Simulation summary

LiScNpS₄ in Imma by r²SCAN -> cell volume per atom 23 Å³ per atom
FrK₃I₄ in P2/c by r²SCAN+rVV10 -> cell volume per atom 47 Å³ per atom
NbPd₂Zn₃ in P4/mmm by r²SCAN -> cell volume per atom 15 Å³ per atom
PdInTaO₆ in P4₂nm by r²SCAN -> cell volume per atom 12 Å³ per atom
Cs2CrBr6 in Fm-3m by r²SCAN+U+rVV10 -> cell volume per atom 33 Å³ per atom
KCuTeBr₆ in C2 by r²SCAN+rVV10 -> cell volume per atom 33 Å³ per atom
C₂HCuN₄O₂ in P2₁2₁2₁ by r²SCAN+rVV10 -> cell volume per atom 11 Å³ per atom [observed: volume = 12.08 Å³/atom (296 K, diffraction)]
TiTa2NbC4 in P2/m by r²SCAN -> cell volume per atom 11 Å³ per atom
CdInBr3 in Pnma by r²SCAN+rVV10 -> cell volume per atom 29 Å³ per atom
YbAgSb in Pnma by r²SCAN -> cell volume per atom 24 Å³ per atom [observed: volume = 24.57 Å³/atom (diffraction)]
Y₂FeNiC in P4/mmm by r²SCAN -> cell volume per atom 18 Å³ per atom
Mn₂₃FeO₃₂ in P1̄ by r²SCAN+U -> cell volume per atom 11 Å³ per atom